| Crystal | Symmetry | Case | Theory | Remark | Result | lab value |
|---|---|---|---|---|---|---|
| BaMn₂PSb | I4mm, no. 107 | ↑↓↑↓ spin stacking of (100) planes | PBEsol | - | maximum local spin moment 3.031 μB; total energy relative to the ferromagnetically initialized calculation -35.39 meV per Mn atom | - |
| CuSO₄ | I4̄, no. 82 | using the AgSO₄ cell parameters | rMS-RPBEl | doubtful: it relaxed to a cell whose proportions differ from the given one's by over 8% | maximum local spin moment 0.702 μB | unstrained CuSO4 (Pnma): ordered moment = 0.83 μB (for Cu, 4.2 K) |
| MnZn₂WO₆ | P1, no. 1 | ↑↑ spin arrangement | HSE06 | - | maximum local spin moment 4.510 μB | - |
| Pb₂YFe₃O₈ | P4/mmm, no. 123 | - | HSE06 | - | maximum local spin moment 4.273 μB | - |
| Mg3MnO4 | Pmmm | +1.6% biaxial strain in the (010) plane | PBEsol | - | maximum local spin moment 4.327 μB; spin-orbit-induced magnetic anisotropy energy (positive for an easy axis) 0.004 meV/atom; uniaxial magnetocrystalline anisotropy constant Ku (positive for easy axis) 0.069 MJ/m³; orbital part of the moment on the most strongly magnetic element -0.001 μB; total energy per atom referenced to zero strain 3.935 meV/atom; mean in-plane normal stress in the tension-positive convention 4.174 GPa | - |
| Cr₂AlInSe₆ | Cm, no. 8 | ferromagnetically ordered | sX-LDA | - | maximum local spin moment 3.661 μB | - |
| Mn₂Hg₃Se₂Te₃ | C2/m, no. 12 | - | HSE06 | - | maximum local spin moment 3.994 μB | - |
| Ni₂ZrSnO₆ | R3, no. 146 | ferromagnetically ordered | HLE17 | - | maximum local spin moment 1.590 μB | - |
| FeWO₄Cl | Pmmn, no. 59 | ↑↑ spin arrangement | rMS-RPBEl | - | maximum local spin moment 4.050 μB | - |
| CuSnO₂ | Imma, no. 74 | - | HSEsol | not the ground state | maximum local spin moment 0.708 μB | - |
| Cs₂NaVClF₅ | I4mm, no. 107 | - | r2SCAN | - | maximum local spin moment 1.855 μB | - |
| Cr₂P₂O₇ | P2₁/c, no. 14 | using the Co₂P₂O₇ cell parameters | HSE06 | - | maximum local spin moment 3.709 μB | - |
| BaSr2FeO5 | Immm | spins ferromagnetic | HSE06 | doubtful: the k-mesh, or the interpolation on it, may be too coarse | maximum local spin moment 2.472 μB | - |
| Fe4Sb5O13 | P-1 | - | vdW-DF2 | not the ground state | maximum local spin moment 3.950 μB | - |
| MgV₂O₄ | Cmcm, no. 63 | ↑↓↑↓ spin stacking of (010) planes | HSE12s | - | maximum local spin moment 1.633 μB | MgV2O4 (tetragonally distorted spinel, I-4m2): ordered moment = 0.47 μB (for V, neutron diffraction) |
| HfVSe₃Te | Pm, no. 6 | - | HSE03 | - | maximum local spin moment 1.803 μB | - |